crystal	symmetry	system	method	remark	result	experiment
Be2GaN2Cl	P-6m2	-	GGA-PBE	doubtful	static dielectric constant 35.1	-
MoAs	I41md	at the lattice parameters of NbAs	GGA-PBEsol	-	bulk modulus 141 GPa	-
ordered Ge0.25Si0.75	P2/m	(100)-plane biaxial strain: -0.8%	r2SCAN0	-	theoretical smallest direct gap 1.968 eV	-
AuCu3-type ScGa3	-	-	r²SCAN	-	volume 16.9 Å³/atom	volume = 17.17 Å³/atom (diffraction)
ordered Zr0.5Ti0.5Si	Cmmm	-	MACE-MPA-0 (machine-learned potential)	-	bulk modulus 115 GPa	-
ZrO2	Pca21	-	GGA-PBE	-	longest distance from Zr to its first shell of neighbours 2.298 Å	-
Sb2Se3	-	sheet	HSE06@PBE	-	electron affinity 4.26 eV	-
LaY2ScO6	R3	-	MACE-MPA-0 (machine-learned potential)	-	formation energy -3.63 eV/atom	-
hexagonal-diamond Ge	P63/mmc	uniaxially strained by +1% along [11-20]	GFN1-xTB (tight binding)	-	energy relative to the unstrained cell 0.635 meV/atom; uniaxial stress, positive in tension 0.854 GPa	-
GeSi2O6	C2	+2.4% uniaxial strain along [001]	GLLB-SC	doubtful	hole mass (harmonic mean over directions) 3.494 m_e	-
BiSb	P63/mmc	-	GGA-PBEsol	doubtful: it includes the strain energy of another functional's geometry	energy relative to the R3m structure 81.38 meV/atom	-
ScSi2TaO8	I-4m2	(110) biaxial strain, ε∥ = +1.5%, ε⊥ = 0	GGA-PBEsol	without LO-TO splitting	highest zone-center phonon 989 cm-1	-